Simulation summary

At the r2SCAN level, Sn₃HfBa₆O₁₄ (space group Amm2, #38) shows a formation enthalpy of -2.85 eV/atom. According to r2SCAN, Nb2VPt (space group P42/mmc) (spins alternating (110) planes) has an average DOS within approximately ±0.4 eV of the Fermi level of 1.001 states/eV per atom and a max. atomic spin moment m_s of 0.597 μ_B. According to PET-OMat-S (machine-learned potential), Sn7Ge4C (space group P3m1) has a volume of 29.2 Å3/atom. At the r2SCAN level, PdNiNb (space group Pmmn, #59) shows a length of lattice vector a of 3.713 Å, a lattice parameter b of 8.210 Å, a unit-cell parameter c of 5.632 Å, a theoretical density of 9.981 g/cc and a mean nearest-neighbour distance of 2.644 Å. According to SevenNet-l3i5+D3(BJ) (machine-learned potential), TiGeO4 (space group I-4m2) has a formation enthalpy of -2.31 eV/atom. According to HSE06, SnAlAgSe₄ (space group I4̄, #82) has a calculated direct gap E_g,dir of 2.180 eV. At the rev-vdW-DF2 level, orthorhombic SiSe₂ (space group Ibam, #72) (biaxial ε_∥ = -1.5%, (001) plane) shows a volume of 26.8 Å3/atom. As measured, unstrained SiSe2 (Ibam) has a volume of 28.25 Å³/atom (diffraction). According to HSE06, InAuSr₂ (space group Amm2, #38) has a lowest optical-branch frequency at the BZ center (negative for an imaginary mode) of 62.07 cm⁻¹. At the r2SCAN level, Cu₇Ni₅ (space group P3m1, #156) (biaxial ε_∥ = +2.4%, (0001) plane) (remark: doubtful: the run may have ended in a false, metastable or unconverged electronic or spin state) shows a total magnetic moment per atom of 0.19 μ_B/atom. According to HSE06, AuGaSe2 (space group P42/m) has a formation enthalpy of -0.50 eV/atom. According to PBEsol, NbInCN (space group P6̄m2, #187) has a formation enthalpy of 0.07 eV/atom. At the r2SCAN level, KTlBiH (space group P3m1) (on the lattice of KInBiH) shows a mean nearest-neighbour distance of 2.368 Å and a mean first-shell distance at the Tl site of 1.881 Å. According to PBEsol, Co₄N (space group Pm3̄m, #221) ((001)-plane biaxial strain: +2.25%, cell clamped out of plane) has an average DOS within approximately ±0.2 eV of the Fermi level of 1.358 states/eV per atom, a spin polarisation of the electronic states near the Fermi level of -81.00 %, a max. atomic spin moment m_s of 1.938 μ_B, an elastic strain energy of 16.72 meV atom⁻¹ and an avg. in-plane stress (+ = tension) of 12.02 GPa. Experimentally, Co4N (Pm-3m) has an ordered moment of 1.48 μB (film, for Co, 300 K, XMCD). According to mBEEF, Hf4ZnGaN2 (space group P-6m2) has a formation enthalpy of -1.10 eV/atom. At the HSE06 level, CuAg₃S₂ (space group I4₁/a, #88) (biaxial ε_∥ = -0.8%, (001) plane) shows a photon energy at which the absorption coefficient reaches 10 μm⁻¹ of 2.648 eV, a 589 nm reflectivity of 28.81 %, an optical constant n at 589 nm of 3.311, an optical constant n at 193 nm of 1.992 and an optical constant k at λ = 193 nm of 1.703. According to PET-OMAD-S (machine-learned potential), Pt₈VTa (space group Cmmm, #65) (remark: without LO-TO splitting) has a highest phonon wavenumber at q = 0 (without LO–TO splitting) of 262 cm⁻¹. At the SCAN level, GaInAg₂S₄ (space group I4̄2m, #121) (remark: doubtful: it includes the strain energy of another functional's geometry) shows a formation enthalpy of -0.58 eV/atom. According to TM, RuCo4Ni5 (space group P3m1) (remark: doubtful: it includes the strain energy of another functional's geometry) has a formation enthalpy of 0.07 eV/atom. According to r2SCAN+rVV10+SOC, C₄H₆N₂S₂Sn (space group Pmmn, #59) has a volume of 13.5 Å3/atom. In experiments on C4H6N2S2Sn (Pmmn), the volume is 13.92 Å³/atom (174 K, diffraction). At the r2SCAN level, Pb₅S₂SeTe₂ (space group I4mm, #107) ((110)-plane biaxial strain: +3%, cell clamped out of plane) (remark: doubtful) shows a directionally averaged hole effective mass (harmonic mean) of 0.411 m_0. According to r2SCAN, AuRbF₄ (space group P4/mmm, #123) (10 GPa) (remark: doubtful) has a minimum first-shell coordination distance d_min of Au of 1.952 Å. At the PBEsol level, MoWTa₆ (space group I4/mmm, #139) shows an elastic stiffness constant C33 of 324.2 GPa, an elastic stiffness constant C44 of 47.08 GPa, a ν_VRH of 0.384, a polycrystalline longitudinal elastic wave velocity v_l of 4.282 km s⁻¹, a v_t (polycrystal) of 1.858 km s⁻¹ and a Debye temperature derived from elastic moduli of 242.8 K. According to PET-MAD-S 1.6 (machine-learned potential), Zn₃Cd₂SeSTe₃ (space group Cm, #8) (56% unlike-species pairs, Cm ordering) has an energy measured from that of the Cm ordering with an unlike-pair fraction of 67% of 0.491 meV atom⁻¹. At the LDA level, C₆H₈P₂O₄S (space group P2₁/m, #11) shows a directionally averaged hole effective mass (harmonic mean) of 0.955 m_0.